## BaSrHf2S6 in P-6m2
SevenNet-l3i5 (machine-learned potential) results
remark: without LO-TO splitting
highest Γ-point phonon frequency: 370 1/cm

## ZnGa2Se2Te2 in C2
SevenNet-l3i5 (machine-learned potential) results
remark: without LO-TO splitting
highest Γ-point phonon frequency: 217 1/cm

## Sr3HfTi2O9 in Cmmm
MACE-MPA-0 (machine-learned potential) results
remark: without LO-TO splitting
highest Γ-point phonon frequency: 822 1/cm

## lead zirconate (PbZrO3) in Amm2
DFT-PBEsol results
remark: without LO-TO splitting
highest Γ-point phonon frequency: 554 1/cm

## PtCo2Ni in P4/mmm
EAM (force field) results
remark: without LO-TO splitting
highest Γ-point phonon frequency: 282 1/cm

## BiBr3, sheet
PET-OMat-S (machine-learned potential) results
remark: without LO-TO splitting
highest Γ-point phonon frequency: 175 1/cm

## bronze-phase titanium dioxide
Buckingham (force field) results
remark: without LO-TO splitting
highest Γ-point phonon frequency: 922 1/cm
experiment: TiO2 (C2/m): highest zone-centre phonon = 857 cm⁻¹ (nanostructure, Raman spectroscopy)

## SiSn in Pmma, -3% uniaxial strain along [010]
MACE-MPA-0 (machine-learned potential) results
remark: without LO-TO splitting
highest Γ-point phonon frequency: 376 1/cm

## Na3Y3Se5S in Cm, at 1 GPa
DFT-r2SCAN results
remark: without LO-TO splitting
highest Γ-point phonon frequency: 248 1/cm

## SrBi2O6 in P-31m, uniaxial strain ∥ [0001]: -3%
BLYP results
remark: without LO-TO splitting
highest Γ-point phonon frequency: 505 1/cm

## alpha-germanium telluride in R3m, +1.5% isotropic strain within the (0001) plane
DFT-PBE results
remark: without LO-TO splitting
highest Γ-point phonon frequency: 129 1/cm
experiment: unstrained GeTe (rhombohedral, R3m): highest zone-centre phonon = 123 cm⁻¹ (A1 mode, Raman)

## RbTl2Bi in Fm-3m
DFT-PBE results
remark: without LO-TO splitting
highest Γ-point phonon frequency: 88 1/cm

## Sn3SSe2 in P-3m1, on the lattice of Pb3SSe2
CHGNet 0.3.0 (machine-learned potential) results
remark: without LO-TO splitting
highest Γ-point phonon frequency: 157 1/cm

## InAl2AsSb2 in I-4m2
PET-MAD-S 1.6 (machine-learned potential) results
remark: without LO-TO splitting
highest Γ-point phonon frequency: 337 1/cm

## LuGaPAs in Pmm2, +0.8% isotropic strain within the (010) plane
PET-OMat-S (machine-learned potential) results
remark: without LO-TO splitting
highest Γ-point phonon frequency: 296 1/cm

## hexagonal nickel antimonide, +1% isotropic strain within the (0001) plane
DFT-PBEsol results
remark: without LO-TO splitting
highest Γ-point phonon frequency: 269 1/cm